ordered TaSe₁.₅S₀.₅ (P3m1, trigonal), neutral V_Ta (next to 6 Se), 24-atom supercell, referenced to the pure elements by r2SCAN meta-GGA (remark: doubtful: it includes the strain energy of another functional's geometry) → E_form 3.31 eV
RhCo (R-3m), (10-10) surface, 3.8 Å film by DFT (PBE) → mean nearest-neighbour distance 2.474 Å, separation of the film's two opposite outermost atomic planes 2.806 Å, min. internuclear distance 2.378 Å
NaMnO₂ (P1̄, triclinic), neutral Liᵢ, 24 atoms/cell by DFT (PBEsol) → maximum host-atom displacement 0.359 Å
CuO(101) slab (P4₂/mmc, tetragonal), 5.1 Å thick film by SevenNet-l3i5 (machine-learned potential) → surface energy per unit area 0.50 J/m^2
In₅Sn(010) slab (C2/m, monoclinic), 6.8 Å thick film by DFT (PBEsol) → separation of the film's two opposite outermost atomic planes 5.120 Å, min. internuclear distance 3.129 Å
In2AlAs2Sb (Imm2), Ge substituting for In (next to 4 As), 1 in 10 by PBE+D3(BJ) → calculated E_LUMO − E_HOMO 0.000 eV
ZrSSe (Cm, monoclinic) by rVV10 → average volume per atom 24.6 Å³ per atom
GeSiN₂O (Cc, monoclinic) by DFT (PBE) → average volume per atom 13.2 Å³ per atom
Zn4SnSiGe2N8 (P1) by DFT (PBE) → CBM effective mass 0.17 m₀
PbCdSnTe₃(112̄0) slab (P3m1, trigonal), 4.4 Å thick film by AM05 → IP 4.82 eV
TiS(101̄0) slab (P6₃/mmc, hexagonal), 13.8 Å thick film by DFT-LDA → mean nearest-neighbour distance 2.386 Å, separation of the film's two opposite outermost atomic planes 12.92 Å, min. internuclear distance 2.303 Å
B1 InN(001) slab, 11.8 Å thick film by DFT (PBEsol) (remark: doubtful: it includes the strain energy of another functional's geometry) → surface energy per unit area 0.96 J/m^2
TaVN2 (Cm), C substituting for N (site 2 of 6), 16.7% C by DFT (PBE) → electronic density of states near the Fermi level (within about 0.4 eV) 0.191 states/eV per atom
HfTaSi(010) slab (Ima2, orthorhombic), 12.6 Å thick film by DFT (PBEsol) → electronic density of states near the Fermi level (within about 0.2 eV) 0.799 states/eV per atom
ordered K₀.₈Na₀.₂Cl (R3̄m, rhombohedral) by PET-OMAD-S (machine-learned potential) → enthalpy of formation -1.95 eV atom⁻¹
Ge₃C (P4̄m2, tetragonal) by DFT (PBE) → electronic density of states near the Fermi level (within about 0.4 eV) 0.127 states/eV per atom, mixing energy relative to C and Ge in the Fd3̄m structure 550.1 meV/atom
NbFeSb (F-43m), (110) surface, 10.4 Å film by DFT (PBEsol) → vacuum work function 4.18 eV
cubic Laves phase LuFe₂, Ru_Fe, substituted fraction x = 1/16 by PET-OMat-S (machine-learned potential) → substitutional energy -0.48 eV
GeFe₂O₄ (Fd3̄m, cubic), Ag_Ge, substituted fraction x = 1/4 by DFT-LDA (remark: doubtful: it includes the strain energy of another functional's geometry) → substitutional energy 2.86 eV
CdMnCl₄, 2D form by PBE+U (remark: doubtful) → direction-averaged hole mass mh (harmonic mean) 1.150 m₀
brucite-type H₂CdO₂, P_O, at a (0001) biaxial strain of -1.6% (ordered structure's axes), site fraction 1/12 by PBE+D3(BJ) → substitutional energy 4.86 eV
LaYO₃(112̄0) slab (P3m1, trigonal), 3.8 Å thick film by DFT (PBEsol) → IP 4.43 eV
ordered SnS₁.₅Te₀.₅ (P3m1, trigonal) by PBE+D3(BJ) → length of lattice vector a 3.742 Å, length of lattice vector c 12.14 Å
rock-salt LiI(110) slab, 4.2 Å thick film by DFT (PBEsol) → electron affinity 2.13 eV; vs experimental value: LiI (Fm-3m): electron affinity = 1.4 eV
1T-CrTe₂, 2D form, 4-layer by r2SCAN+rVV10 → electronic density of states near the Fermi level (within about 0.2 eV) 0.434 states/eV per atom, spin polarization near EF 34.34 %, maximum spin magnetic moment on a single atom 3.075 Bohr magnetons
TiW₂(001) slab (Fmmm, orthorhombic), 6.7 Å thick film by DFT (PBE) → vacuum work function 5.19 eV
In2Ga2AlAs5 (R3m) by SevenNet-l3i5 (machine-learned potential) → incompressibility 55 GPa
ordered Ta₀.₅Nb₀.₅As (Imm2, orthorhombic) by PET-MAD-S 1.6 (machine-learned potential) → enthalpy of formation -0.71 eV atom⁻¹
monoclinic Ga₂O₃(100) slab, 18.2 Å thick film by HSE06@PBE → electron affinity 4.74 eV; vs experimental value: electron affinity = 4 eV (single crystal, (100) face, photoemission spectroscopy)
TiTa₂Ru₃ (P4/mmm, tetragonal) by DFT (PBEsol) → length of lattice vector a 3.052 Å, length of lattice vector c 9.674 Å, mass per unit volume 13.14 g cm⁻³, mean nearest-neighbour distance 2.679 Å, min. internuclear distance 2.639 Å
KPt₂S₃ (R3̄m, rhombohedral), neutral Ptᵢ, 24-atom supercell, referenced to the pure elements by DFT (PBEsol) → E_form 0.95 eV
B2 TaW by DFT (PBEsol) → electronic density of states near the Fermi level (within about 0.4 eV) 0.716 states/eV per atom